DFT results

When B2 LuCd is calculated with DFT (PBEsol), the phonon-limited resistivity at 300 K is 18.8 μΩ cm. We ran HSE06 hybrid DFT on KBr2Cl (C2/m) and found that its computed least direct gap is 2.93 eV. When IrSbTe (Pmn2_1) is calculated with r²SCAN+rVV10, the net moment is 0.00 μB/atom. When YBe2B2C (I4/mmm) is calculated with DFT (PBEsol), the net moment is 0.00 μB/atom. We ran r²SCAN+rVV10 on K2PdH3 (P4/mmm) and found that its volume is 20.9 Å³/atom. When Zr3Mo2Al3B (P6_3/mcm) is calculated with r2SCAN meta-GGA, the density is 6.16 g/cm³, the energy above competing phases is 45 meV/atom, the cohesive energy is 5.53 eV/atom and the states at Fermi level is 0.55 per eV per atom. We ran r2SCAN meta-GGA on K2Pd3S4 (Fddd) and found that its computed band gap is 1.36 eV. When In2TeSe2 (Cm) is calculated with DFT (PBE), the electron mass in the lightest direction is 0.11 mₑ, the electron mass in the heaviest direction is 0.16 mₑ, the density-of-states mass of the electrons is 0.12 mₑ, the electrons' distance to the next band at their edge is 1.44 eV, the electrons' least distance to the next band, among the states near their edge is 1.34 eV and the hole mass in the lightest direction is 1.02 mₑ. When Mo2PoO8 (P3m1) is calculated with r²SCAN+D4, the net moment is 0.00 μB/atom. When Nb2N3 (P-4m2) is calculated with r2SCAN meta-GGA, the energy of formation is -1.11 eV/atom. We ran r²SCAN+rVV10 on Cs2SrP6 (P6/m) and found that its density is 3.30 g/cm³, its energy above competing phases is 6 meV/atom and its cohesive energy is 3.46 eV/atom. When BaSrB4C4 (I422) (temperature: 300) is calculated with DFT (PBEsol), the lattice thermal conductivity in its best direction at 300 K by the Boltzmann equation in PBEsol is 23.03 W/(m K), the lattice thermal conductivity in PBEsol at 300 K in the worst direction is 7.89 W/(m K), the ratio of the lattice thermal conductivity in PBEsol at 300 K in the best direction to that in the worst is 2.9, the mean lattice thermal conductivity with one isotope of each element at 300 K by the Boltzmann equation in PBEsol is 19.83 W/(m K), the mean width of the phonons, as a share of their frequency, at 300 K by the Boltzmann equation in PBEsol is 1.1 % and the free path beyond which half of the heat is carried at 300 K by the Boltzmann equation in PBEsol is 20.1 nm. We ran r2SCAN meta-GGA on Na2TaNbS4 (Pmma) and found that its net moment is 0.00 μB/atom. When Lu2NH2 (P-3m1) is calculated with r2SCAN meta-GGA, the net moment is 0.00 μB/atom. When ordered In0.5Ga0.5S (P-1) is calculated with r2SCAN meta-GGA, the electronic permittivity is 7.52. We ran r2SCAN meta-GGA on La3Zn2Sb3O14 (R-3m) and found that its volume is 13.1 Å³/atom. We ran isotropic Eliashberg theory in r²SCAN on HfNbSi (Pnma) and found that its superconducting temperature by isotropic Eliashberg theory in r2SCAN is 0.0 K. We ran r²SCAN+rVV10, averaged at 300 K on orthorhombic Cu3AsS4 and found that its mean hole mass is 0.93 mₑ. When Bi2CdSe3Br2 (C2/m) is calculated with HSE06 hybrid DFT, the computed band gap is 1.60 eV. We ran HSE06 hybrid DFT on hexagonal lithium zinc antimonide (P6_3mc) and found that its computed band gap is 1.03 eV. We ran vdW-DF3-opt2 on NaCl-type tin monosulfide and found that its computed band gap is 0.00 eV. Experimentally, SnS (alpha-SnS, orthorhombic Pnma) has a band gap of 1.05 eV. We ran r2SCAN meta-GGA on Sc2Cu2In (P4/mbm) and found that its Fermi velocity is 3.91 10⁵ m/s. When LiPb (R-3m) is calculated with r²SCAN+rVV10, the computed band gap is 0.00 eV. We ran DFT-LDA on LiScIrAs (F-43m) and found that its net moment is 0.00 μB/atom.